{"formula": "Cu7AuO4", "sg": "P2/m", "xc": "DFT (PBEsol)", "hole effective mass (harmonic mean over directions) [mₑ]": 0.329}
{"formula": "Ta2Ni", "sg": "Fm-3m", "case": "[001] axis strained uniaxially by -0.8%", "xc": "PET-OMAD-S (machine-learned potential)", "volume [Å^3/atom]": 17.0, "experimental value": "unstrained Ta2Ni (I4/mcm): volume 15.55 Å³/atom (diffraction)"}